Computed values

orthorhombic perovskite calcium zirconate, titanium replacing calcium (Ti<sub>Ca</sub>), 1 in 8 by PBEsol => net spin moment of the cell 1.949 μB, largest spin moment on one atom 1.150 μB
BiIn<sub>2</sub>Sb<sub>3</sub>Te<sub>9</sub> (Cm), two-dimensional structure, 2 layers by HSE06+D3 => mean distance to the nearest neighbour 2.964 Å, height between the outermost atoms 17.67 Å, mean spacing of the layers 10.32 Å
B<sub>2</sub>Ta<sub>3</sub> (1 0 1) (P4/mbm), 7.2 Å film by r2SCAN => work function 3.84 eV
BeCdGe2P4 (I-4), Cu substituting for Cd, 1 in 5 by HSE06 => substitution energy 0.72 eV
K2Cd2F2Br3Cl (Pm) by HSE06 => calculated band gap 4.55 eV
bismuth dioxide (BiO<sub>2</sub>) (Pnna), nitrogen replacing oxygen (N<sub>O</sub>) (2-fold site), 1 in 32 by r2SCAN => calculated widest gap near the Fermi level 1.341 eV, calculated gap between filled and empty levels 1.341 eV; vs expt.: undoped BiO2 (C2/c): optical gap 2.0 eV (at an unstated temperature)
CNO<sub>2</sub>Y<sub>4</sub> (I4/mmm), neutral antisite nitrogen on the carbon sublattice (N<sub>C</sub>), 32-atom cell, from the pure elements by r2SCAN => defect formation energy -2.28 eV
CoLa<sub>8</sub>Rh<sub>5</sub> (I-4) by optB88-vdW => density of states within about 0.4 eV of the Fermi level 0.581 states/eV per atom
CGaTi<sub>2</sub> (11-20) (R3m), 9.1 Å film by r2SCAN+SOC => density of states within about 0.2 eV of the Fermi level 0.672 states/eV per atom
Si4CGe3 (C2), neutral C interstitial, 64-atom cell by r2SCAN => largest shift of a host atom 0.683 Å
UBC (Cmcm) by PBEsol+SOC (remark: doubtful: it includes the strain energy of another functional's geometry) => energy of formation -0.50 eV/atom
FeGe<sub>3</sub>La (1 0 0) (I4mm), 6.5 Å film by PBEsol => surface energy 1.30 J/m2
TeY<sub>5</sub> (P4/mmm) by r2SCAN => volume 31.0 Å³/atom
Cd<sub>2</sub>Hg<sub>4</sub>STe<sub>5</sub> (P3m1), neutral antisite sulfur on the tellurium sublattice (S<sub>Te</sub>) (site 5 of 5), 36-atom cell, from the pure elements by PBEsol => defect formation energy 0.06 eV
Al<sub>2</sub>CoTi<sub>2</sub> (I4mm), neutral aluminum monovacancy (V<sub>Al</sub>) (4-fold site), 25-atom cell, from the pure elements by r2SCAN+rVV10 => defect formation energy 3.49 eV
Br<sub>4</sub>Cl<sub>2</sub>Cs<sub>2</sub>Po (I4/mmm) by HSE06 => lattice constant a 7.907 Å, lattice constant c 11.18 Å
AlCoNb (Amm2), neutral cobalt monovacancy (V<sub>Co</sub>) (site 1 of 3), 36-atom cell, from the pure elements by HSE06 (remark: doubtful: it includes the strain energy of another functional's geometry) => defect formation energy 1.80 eV
Au<sub>2</sub>BiIn (Pm), neutral indium monovacancy (V<sub>In</sub>), 24-atom cell by PBEsol => density of states within about 0.4 eV of the Fermi level 0.399 states/eV per atom
Pb<sub>3</sub>S<sub>2</sub>Se (P2<sub>1</sub>/m) by MACE-MPA-0 (machine-learned potential) (remark: without LO-TO splitting) => top optical phonon 189 cm-1
LaIrPtGa2 (Cmme), Ge substituting for Ga (5-fold site), 1 in 12 by HSE06 => density of states within about 0.4 eV of the Fermi level 0.423 states/eV per atom
AlRh<sub>2</sub>Sc<sub>3</sub> (1 1 0) (P4/mmm), 6.8 Å film by r2SCAN (remark: doubtful) => density of states within about 0.2 eV of the Fermi level 0.667 states/eV per atom
CaSnO3 (Pnma), S substituting for O (next to 2 Ca and 2 Sn), 1 in 24 by HSE06 => calculated widest gap near the Fermi level 3.351 eV, calculated gap between filled and empty levels 3.351 eV; vs expt.: undoped CaSnO3 (perovskite, Pnma): optical gap 4.44 eV
strontium yttrium tantalate (Sr<sub>2</sub>YTaO<sub>6</sub>) (I4/m) by mBJ => calculated band gap 5.16 eV; vs expt.: Sr2YTaO6 (P21/c): band gap 4.7 eV (powder, diffuse reflectance)
Pb<sub>7</sub>Se<sub>8</sub>Sn (P-1) by HSE06 => calculated widest gap near the Fermi level 0.639 eV, calculated gap between filled and empty levels 0.639 eV